First-principles data

With PET-MAD-S 1.6 (machine-learned potential), we obtain for wurtzite beryllium telluride (space group P6₃mc, #186) (+0.75% (0001) biaxial strain) an energy difference ΔE with respect to the unstrained lattice of 1.041 meV per atom and an average in-plane stress (tensile positive) of 0.965 GPa.

Calculations on HfSi7C8 (space group Pm) with TPSS (remark: doubtful) yield a directionally averaged hole effective mass (harmonic mean) of 1.389 m_0.

With DFT-PBEsol, we obtain for YLuO₃ (space group P3m1, #156) (+1.5% (0001) biaxial strain) an effective mass of electrons of 0.41 m_0.

With Tersoff (force field), we obtain for 3C-SiC (space group F-43m) (+1% biaxial strain in the (111) plane) a mean atomic volume of 10 A^3/atom. In experiments on unstrained SiC (F-43m), the volume is 10.35 Å³/atom (diffraction).

With DFT-PBE, we obtain for InGa₃Al₂P₂As₄ (space group P1, #1) (P1 ordering, 43% unlike pairs) (remark: doubtful: it includes the strain energy of another functional's geometry) a ΔEf of -0.4 eV/atom.

Calculations on wurtzite SiGe (space group P63mc) with Tersoff (force field) yield a mean atomic volume of 21 A^3/atom.

With BLYP, we obtain for Sr₂HfNbO₆ (space group P4/mmm, #123) a density of states within about 0.2 eV of the Fermi energy of 0.294 states/eV per atom.

With PBE+D3(BJ), we obtain for ordered W₀.₂₅Mo₀.₇₅Se₀.₂₅Te₁.₇₅ (space group Pm, #6) (under uniaxial strain of +0.5% in the [100] direction) a density of states within about 0.4 eV of the Fermi energy of 0.351 states/eV per atom, an energy difference ΔE with respect to the unstrained lattice of 0.239 meV per atom and a uniaxial normal stress (compression negative) of 0.633 GPa.

Calculations on Sn₂GeC (space group P4̄m2, #115) (-1% (001) biaxial strain) with DFT-PBEsol yield a mean atomic volume of 21 A^3/atom.

Calculations on WC-type NbN (space group P-6m2) (+0.5% uniaxial strain along [0001]) with DFT-r2SCAN yield a density of states within about 0.2 eV of the Fermi energy of 0.081 states/eV per atom, an energy difference ΔE with respect to the unstrained lattice of 0.627 meV per atom and a uniaxial normal stress (compression negative) of 3.765 GPa.

Calculations on CoPdNiSi₆ (space group Imm2, #44) with DFT-r2SCAN yield a unit cell dimension a of 3.827 angstrom, a b-axis lattice constant of 5.585 angstrom, a c-axis length of 11.49 angstrom, a density of 5.309 g/cm^3, an average nearest-neighbor distance of 2.326 angstrom and a shortest bond length from Ni to its first coordination sphere of 2.332 angstrom.

Calculations on Ti₃Ru₂Al₃ (space group Pmm2, #25) (under uniaxial strain of +0.8% in the [100] direction) with DFT-PBE yield a longest Al bond length in the first coordination shell of 3.202 angstrom and a mean transverse normal strain of -0.299 %.

Calculations on ordered Hf₀.₅Zr₀.₅Cl₄ (space group P2, #3) (-1% (100) biaxial strain) with PBE+D3(BJ) (remark: doubtful) yield a directionally averaged hole effective mass (harmonic mean) of 1.943 m_0.

Calculations on MnFe₃Pt₂Pd₂ (space group Pmmm, #47) with r2SCAN+rVV10 yield a mean atomic volume of 14 A^3/atom.

With optB88-vdW, we obtain for Ti₂CS₂ (space group I4/mmm, #139) (-1% (001) biaxial strain) a mean atomic volume of 18 A^3/atom.

With DFT-r2SCAN, we obtain for RuH₃ (space group R3̄c, #167) (at p = 12 GPa) a density of states within about 0.2 eV of the Fermi energy of 0.209 states/eV per atom and a maximum local spin moment of 0.002 μB.

With DFT-PBE, we obtain for Li₂SrGa₂ (space group I4/mmm, #139) (+2% (001) biaxial strain) a density of states within about 0.2 eV of the Fermi energy of 0.313 states/eV per atom, an energy difference ΔE with respect to the unstrained lattice of 3.144 meV per atom and an average in-plane stress (tensile positive) of 1.058 GPa.

With DFT-PBEsol, we obtain for ordered In₀.₂₅Al₀.₇₅N (space group Cm, #8) (under uniaxial strain of +1% in the [001] direction) (remark: doubtful) a directionally averaged hole effective mass (harmonic mean) of 0.764 m_0.

Calculations on body-centered tetragonal zinc monoxide with RPBE yield a calculated band gap of 1.1 eV. Experimentally, ZnO (hexagonal) has a band gap of 3.2 eV (300 K, direct).

Calculations on WRu₂Al (space group Fm3̄m, #225) with optB88-vdW yield a mean atomic volume of 14 A^3/atom.

With DFT (LDA), we obtain for MoNi (space group P4/mmm) (+0.8% biaxial strain in the (001) plane) a mean atomic volume of 13 A^3/atom.

Calculations on Ge₂BiSbTe₅ (space group P3m1, #156) with rev-vdW-DF2 yield a calculated band gap of 0.4 eV.

Calculations on calcite-type cobaltous carbonate with DFT-PBE yield a density of 4.150 g/cm^3, an average nearest-neighbor distance of 1.461 angstrom, a unit cell dimension a of 4.678 angstrom, a c-axis length of 15.07 angstrom and a ⟨d⟩ from the Co site to its 6 NNs of 2.118 angstrom. As measured, it has a density of 4.13 g/cm³ (given as relative density) and a = 4.66, c = 14.979 Å (calcite structure, powder, 300 K, energy-dispersive XRD).

Calculations on luzonite AlGa3As4 (space group P-43m) with GFN1-xTB (tight binding) yield a wavenumber of the lowest-lying optical phonon at the Brillouin zone centre (negative if imaginary) of 55.80 cm⁻¹.